Calculated properties

trigonal ZrTi2Pt3Si3 [P3m1], (0001) biaxial strain, ε = -2% by GGA-PBEsol -> low-frequency dielectric constant 22.0
tetragonal Na2YGaS4 [I-4] by GGA-PBEsol (remark: doubtful: it relaxed to a cell whose proportions differ from the given one's by over 8%) -> low-frequency dielectric constant 8.2
triclinic LiC2HO2 [P-1], +3% uniaxial strain parallel to [100] by GGA-PBEsol -> low-frequency dielectric constant 4.6
orthorhombic Na2CdI4 [Cmmm] by r2SCAN+D4 -> low-frequency dielectric constant 7.4
rhombohedral Sr2PtSe [R-3m] by GGA-PBEsol (remark: doubtful) -> low-frequency dielectric constant 15.2
trigonal CsNaPH [P3m1], at p = 3 GPa by SG4 -> low-frequency dielectric constant 9.5
orthorhombic Mg2SnO4 [Pbam] by SOGGA -> low-frequency dielectric constant 10.6 [experiment: Mg2SnO4 (alloy, Fd-3m): static permittivity 7.6 (microwave cavity)]
tetragonal B3N2P [I-4m2] by GGA-PBEsol -> low-frequency dielectric constant 9.8
rhombohedral SrAg2PbCl6 [R-3], at p = 1.5 GPa by r²SCAN -> low-frequency dielectric constant 9.9
tetragonal BaMgHfSe4 [P4/nbm] by GGA-PBEsol -> low-frequency dielectric constant 8.1
monoclinic BeZnSe2 [Cm] by GGA-PBEsol -> low-frequency dielectric constant 9.1
monoclinic MgCdZn2S3Se [Cm] by DFT-LDA -> low-frequency dielectric constant 8.8
triclinic Zn6S2Te3Se [P1] by GGA-PBEsol (remark: doubtful) -> low-frequency dielectric constant 10.9
orthorhombic Na2CdCl4 [Cmmm] by GGA-PBEsol -> low-frequency dielectric constant 5.8
tetragonal Cs2PdH4 [P42/mnm], uniaxially strained by +3.6% along [001], zero transverse strain by GGA-PBEsol -> low-frequency dielectric constant 6.5
rhombohedral In2C3N6 [R-3c] by GGA-PBEsol -> low-frequency dielectric constant 9.5